First-principles data

crystal & space group & case & functional & remark & result & expt. \\
\hline
Cu₆GdIO₈ & Fm3̄m, No. 225 & temperature: 300 & Boltzmann equation in PBEsol & without scattering by electrons or spins; metallic, and in good metals electrons carry most of the heat; the lattice part leaves out scattering by electrons, so may be too high & average phonon thermal conductivity at 300 K from Boltzmann transport with the PBEsol functional 11.22 W/mK; smallest principal value of the PBEsol BTE lattice thermal conductivity tensor at 300 K 11.22 W/mK; ratio of highest to lowest directional lattice thermal conductivity at 300 K from the Boltzmann transport equation with PBEsol 1.00 & - \\
Ba₂CaO₆U & P2₁/c, No. 14 & temperature: 300 & Boltzmann equation in PBEsol & - & average phonon thermal conductivity at 300 K from Boltzmann transport with the PBEsol functional 1.65 W/mK; smallest principal value of the PBEsol BTE lattice thermal conductivity tensor at 300 K 1.60 W/mK; ratio of highest to lowest directional lattice thermal conductivity at 300 K from the Boltzmann transport equation with PBEsol 1.09; mean relative phonon linewidth at 300 K (BTE, PBEsol) 4.60 %; coherence fraction κC/κL at 300 K (PBEsol, BTE) 22.07 % & - \\
LiGaS2 & Pna21 & temperature: 300 & Boltzmann equation in PBEsol & - & average phonon thermal conductivity at 300 K from Boltzmann transport with the PBEsol functional 9.54 W/mK; smallest principal value of the PBEsol BTE lattice thermal conductivity tensor at 300 K 8.73 W/mK; ratio of highest to lowest directional lattice thermal conductivity at 300 K from the Boltzmann transport equation with PBEsol 1.23; mean relative phonon linewidth at 300 K (BTE, PBEsol) 1.01 %; coherence fraction κC/κL at 300 K (PBEsol, BTE) 1.53 % & thermal conductivity 9.108 W/(m K) (along b, 296.7 K, laser flash) \\
AlKTe₂ & I4/mcm, No. 140 & temperature: 300, grain: 20 & Boltzmann equation in PBEsol & - & average phonon thermal conductivity at 300 K from Boltzmann transport with the PBEsol functional 1.83 W/mK; smallest principal value of the PBEsol BTE lattice thermal conductivity tensor at 300 K 0.92 W/mK; ratio of highest to lowest directional lattice thermal conductivity at 300 K from the Boltzmann transport equation with PBEsol 3.95; mean relative phonon linewidth at 300 K (BTE, PBEsol) 2.06 %; coherence fraction κC/κL at 300 K (PBEsol, BTE) 3.56 %; PBEsol mean LTC in 20 nm grains at 300 K from Boltzmann transport theory 1.06 W/mK & - \\
Ca₃CdO₄ & Pmmn, No. 59 & temperature: 300 & Boltzmann equation in PBEsol & - & average phonon thermal conductivity at 300 K from Boltzmann transport with the PBEsol functional 12.83 W/mK; smallest principal value of the PBEsol BTE lattice thermal conductivity tensor at 300 K 7.83 W/mK; ratio of highest to lowest directional lattice thermal conductivity at 300 K from the Boltzmann transport equation with PBEsol 2.76; mean relative phonon linewidth at 300 K (BTE, PBEsol) 2.11 %; coherence fraction κC/κL at 300 K (PBEsol, BTE) 2.72 % & - \\
half-Heusler PtSbY & - & temperature: 300 & Boltzmann equation in PBEsol & - & average phonon thermal conductivity at 300 K from Boltzmann transport with the PBEsol functional 5.38 W/mK; smallest principal value of the PBEsol BTE lattice thermal conductivity tensor at 300 K 5.38 W/mK; ratio of highest to lowest directional lattice thermal conductivity at 300 K from the Boltzmann transport equation with PBEsol 1.00; mean relative phonon linewidth at 300 K (BTE, PBEsol) 0.99 %; coherence fraction κC/κL at 300 K (PBEsol, BTE) 0.88 % & - \\
Ga2SiO5 & P-1 & temperature: 300, grain: 20 & Boltzmann equation in PBEsol & - & average phonon thermal conductivity at 300 K from Boltzmann transport with the PBEsol functional 7.50 W/mK; smallest principal value of the PBEsol BTE lattice thermal conductivity tensor at 300 K 6.53 W/mK; ratio of highest to lowest directional lattice thermal conductivity at 300 K from the Boltzmann transport equation with PBEsol 1.32; mean relative phonon linewidth at 300 K (BTE, PBEsol) 1.80 %; coherence fraction κC/κL at 300 K (PBEsol, BTE) 8.25 %; PBEsol mean LTC in 20 nm grains at 300 K from Boltzmann transport theory 2.57 W/mK & - \\
LiGaSe2 & Pna21 & temperature: 300 & Boltzmann equation in PBEsol & - & average phonon thermal conductivity at 300 K from Boltzmann transport with the PBEsol functional 5.19 W/mK; smallest principal value of the PBEsol BTE lattice thermal conductivity tensor at 300 K 4.94 W/mK; ratio of highest to lowest directional lattice thermal conductivity at 300 K from the Boltzmann transport equation with PBEsol 1.15; mean relative phonon linewidth at 300 K (BTE, PBEsol) 1.27 %; coherence fraction κC/κL at 300 K (PBEsol, BTE) 1.94 % & - \\
chalcopyrite P₂SnZn & I4̄2d, No. 122 & temperature: 300 & Boltzmann equation in PBEsol & - & average phonon thermal conductivity at 300 K from Boltzmann transport with the PBEsol functional 39.26 W/mK; smallest principal value of the PBEsol BTE lattice thermal conductivity tensor at 300 K 38.70 W/mK; ratio of highest to lowest directional lattice thermal conductivity at 300 K from the Boltzmann transport equation with PBEsol 1.04; mean relative phonon linewidth at 300 K (BTE, PBEsol) 0.40 %; coherence fraction κC/κL at 300 K (PBEsol, BTE) 0.00 % & thermal conductivity 4.2 W/(m K) (polycrystal, 300 K, flash thermal diffusivity) \\
Tb2SeS2 & Immm & temperature: 300 & Boltzmann equation in PBEsol & - & average phonon thermal conductivity at 300 K from Boltzmann transport with the PBEsol functional 5.42 W/mK; smallest principal value of the PBEsol BTE lattice thermal conductivity tensor at 300 K 3.29 W/mK; ratio of highest to lowest directional lattice thermal conductivity at 300 K from the Boltzmann transport equation with PBEsol 2.02; mean relative phonon linewidth at 300 K (BTE, PBEsol) 2.29 %; coherence fraction κC/κL at 300 K (PBEsol, BTE) 1.46 % & - \\
La₃S₆Sc & R3̄, No. 148 & temperature: 300 & Boltzmann equation in PBEsol & - & average phonon thermal conductivity at 300 K from Boltzmann transport with the PBEsol functional 2.39 W/mK; smallest principal value of the PBEsol BTE lattice thermal conductivity tensor at 300 K 1.82 W/mK; ratio of highest to lowest directional lattice thermal conductivity at 300 K from the Boltzmann transport equation with PBEsol 1.47; mean relative phonon linewidth at 300 K (BTE, PBEsol) 1.88 %; coherence fraction κC/κL at 300 K (PBEsol, BTE) 8.87 % & - \\
As₄CdGa₄S & R3m, No. 160 & temperature: 300, grain: 20 & Boltzmann equation in PBEsol & - & average phonon thermal conductivity at 300 K from Boltzmann transport with the PBEsol functional 14.77 W/mK; smallest principal value of the PBEsol BTE lattice thermal conductivity tensor at 300 K 9.95 W/mK; ratio of highest to lowest directional lattice thermal conductivity at 300 K from the Boltzmann transport equation with PBEsol 1.73; mean relative phonon linewidth at 300 K (BTE, PBEsol) 0.83 %; coherence fraction κC/κL at 300 K (PBEsol, BTE) 0.75 %; PBEsol mean LTC in 20 nm grains at 300 K from Boltzmann transport theory 3.41 W/mK & - \\
BeGeAs2 & I-42d & temperature: 300 & Boltzmann equation in PBEsol & - & average phonon thermal conductivity at 300 K from Boltzmann transport with the PBEsol functional 42.31 W/mK; smallest principal value of the PBEsol BTE lattice thermal conductivity tensor at 300 K 40.78 W/mK; ratio of highest to lowest directional lattice thermal conductivity at 300 K from the Boltzmann transport equation with PBEsol 1.06; mean relative phonon linewidth at 300 K (BTE, PBEsol) 0.29 %; coherence fraction κC/κL at 300 K (PBEsol, BTE) 0.31 % & - \\
Ba₃BiN & P6₃/mmc, No. 194 & temperature: 300 & Boltzmann equation in PBEsol & - & average phonon thermal conductivity at 300 K from Boltzmann transport with the PBEsol functional 1.28 W/mK; smallest principal value of the PBEsol BTE lattice thermal conductivity tensor at 300 K 0.74 W/mK; ratio of highest to lowest directional lattice thermal conductivity at 300 K from the Boltzmann transport equation with PBEsol 3.16; mean relative phonon linewidth at 300 K (BTE, PBEsol) 5.40 %; coherence fraction κC/κL at 300 K (PBEsol, BTE) 9.31 % & - \\
Sc2TeS2 & Immm & temperature: 300 & Boltzmann equation in PBEsol & - & average phonon thermal conductivity at 300 K from Boltzmann transport with the PBEsol functional 4.69 W/mK; smallest principal value of the PBEsol BTE lattice thermal conductivity tensor at 300 K 3.05 W/mK; ratio of highest to lowest directional lattice thermal conductivity at 300 K from the Boltzmann transport equation with PBEsol 1.94; mean relative phonon linewidth at 300 K (BTE, PBEsol) 5.75 %; coherence fraction κC/κL at 300 K (PBEsol, BTE) 4.03 % & - \\
BeO₄Rh₂ & Pnma, No. 62 & temperature: 300 & Boltzmann equation in PBEsol & - & average phonon thermal conductivity at 300 K from Boltzmann transport with the PBEsol functional 65.01 W/mK; smallest principal value of the PBEsol BTE lattice thermal conductivity tensor at 300 K 61.67 W/mK; ratio of highest to lowest directional lattice thermal conductivity at 300 K from the Boltzmann transport equation with PBEsol 1.15; mean relative phonon linewidth at 300 K (BTE, PBEsol) 0.30 %; coherence fraction κC/κL at 300 K (PBEsol, BTE) 1.00 % & - \\